{"compound": "Cs2ScAgCl6", "space_group": "I4/mmm, tetragonal", "method": "CHGNet 0.3.0+D3(BJ) (machine-learned potential)", "cell volume per atom [Å³/atom]": 28.5}
{"compound": "ordered PtGe0.125Si0.875", "space_group": "Pm, monoclinic", "method": "SevenNet-0 (machine-learned potential)", "remark": "without LO-TO splitting", "highest Γ-point phonon frequency [1/cm]": 359}
{"compound": "InAlMgO4", "space_group": "R3m, rhombohedral", "system": "+4.5% shear, axes [11-20] and [0001]", "method": "HSE06+D4", "theoretical band gap [eV]": 4.00}
{"compound": "SnPbSi6", "space_group": "P-42m, tetragonal", "method": "DFT-PBEsol", "remark": "doubtful", "elastic stiffness constant C44 [GPa]": 52.50, "Poisson's ratio (Voigt–Reuss–Hill average)": 0.266, "longitudinal acoustic velocity (polycrystalline average) [km s⁻¹]": 5.361, "aggregate shear-wave velocity V_S [km s⁻¹]": 3.029, "θ_D from elastic constants [K]": 347.5}
{"compound": "ordered Mg0.75Zn0.25Te0.875Se0.125", "space_group": "Imm2, orthorhombic", "system": "-0.75% isotropic strain within the (001) plane", "method": "DFT (LDA)", "harmonic mean of the directional hole effective masses [mₑ]": 0.276}
{"compound": "KNa2BN2", "space_group": "I4/mmm", "method": "PET-OMat-S (machine-learned potential)", "cell volume per atom [Å³/atom]": 15.7}
{"compound": "platinum disulfide", "system": "two-dimensional (2D) nanosheet, at the lattice parameters of PtSe2", "method": "DFT-PBE", "EA [eV]": 4.87}
{"compound": "ordered In0.5Ga0.5As", "space_group": "P3m1, trigonal", "method": "GFN1-xTB (tight binding)", "remark": "without LO-TO splitting", "highest Γ-point phonon frequency [1/cm]": 254}
{"compound": "2H delafossite copper gallium oxide", "system": "+3% isotropic strain within the (0001) plane", "method": "PET-OMAD-S+D3(BJ) (machine-learned potential)", "strain-induced change in total energy [meV/atom]": 16.28, "half-trace of the in-plane stress tensor (compression negative) [GPa]": 7.684}
{"compound": "MoP", "space_group": "P-6m2", "method": "DFT (LDA)", "cell volume per atom [Å³/atom]": 14.0, "expt.": "volume 14.35 Å³/atom (diffraction)"}
{"compound": "TiSi2O6", "space_group": "C222, orthorhombic", "system": "P = 4 GPa", "method": "HSE03", "theoretical smallest direct gap [eV]": 5.769}
{"compound": "NaVSeS", "space_group": "P-6m2, hexagonal", "method": "DFT (LDA)", "theoretical smallest direct gap [eV]": 0.228}
{"compound": "SnZn3S4", "space_group": "Pm, monoclinic", "method": "rev-vdW-DF2", "formation enthalpy [eV/atom]": -0.65}
{"compound": "Ge2Si", "space_group": "I-4m2, tetragonal", "system": "+1% isotropic strain within the (110) plane", "method": "DFT-r2SCAN", "cell length a [Å]": 3.960, "unit-cell parameter c [Å]": 16.88, "crystallographic density D_x [g cm⁻³]": 4.349, "mean NN distance [Å]": 2.422, "shortest Ge nearest-neighbour distance [Å]": 2.415, "d_max from Ge to its first coordination shell [Å]": 2.453}
{"compound": "NaNbS2", "space_group": "P6_3/mmc, hexagonal", "method": "DFT-PBE", "harmonic mean of the directional hole effective masses [mₑ]": 0.659}
{"compound": "Pt4Pb7Sb", "space_group": "R3, rhombohedral", "method": "PET-MAD-S 1.6 (machine-learned potential)", "bulk modulus K [GPa]": 76}